* ordered In0.2Ga0.4Al0.4P(100) surface (Imm2), 5.8 Å thick layer: DFT (LDA) (remark: doubtful: the gap is so narrow that the bands may be crossed or inverted) calculated smallest direct gap 0.477 eV
* C2KLaO6(010) surface (Cm), 5.2 Å thick layer: PBE+D4 calculated smallest direct gap 4.183 eV
* wurtzite indium(III) phosphide(10-10) surface, 7.3 Å thick layer: HSE03 calculated smallest direct gap 1.686 eV; vs lab value: InP (P63mc): band gap = 1.42 eV (nanostructure, 300 K, photoluminescence)
* LaSbTe (P4/nmm), (100) surface, 4.4 Å film: DFT-PBEsol (remark: doubtful: the gap is so narrow that the bands may be crossed or inverted) calculated smallest direct gap 0.213 eV
* wurtzite zinc(II) sulfide(11-20) surface, 5.7 Å thick layer: DFT (LDA) calculated smallest direct gap 2.668 eV; vs lab value: bulk ZnS (P63mc): band gap = 3.87 eV
* ordered BiSbSe1.5Te1.5 (Pm), ultrathin sheet, 1L: r2SCAN+D3(BJ) calculated smallest direct gap 1.200 eV
* HfMoO5 (Pmn21): DFT-PBEsol calculated smallest direct gap 0.835 eV
* Ga3LiNa2S3Se3(10-10) surface (P31m), 11.1 Å thick layer: HSE06@PBE (remark: doubtful: the cells may differ in a second way, such as a distortion that only some of them made, so their differences needn't come from the stated change) calculated smallest direct gap 3.103 eV
* CGeSi2(11-20) surface (P3m1), 8.7 Å thick layer: DFT (r2SCAN) calculated smallest direct gap 0.469 eV
* ordered Cd0.5Hg0.5Te(100) surface (Pmn21), 6.9 Å thick layer: HSEsol calculated smallest direct gap 2.110 eV
* AgNaO4Sc2(010) surface (C2/m), 6.4 Å thick layer: DFT-PBEsol calculated smallest direct gap 2.759 eV
* CaO, (001) film, about 14 Å thick: rSCAN calculated smallest direct gap 3.424 eV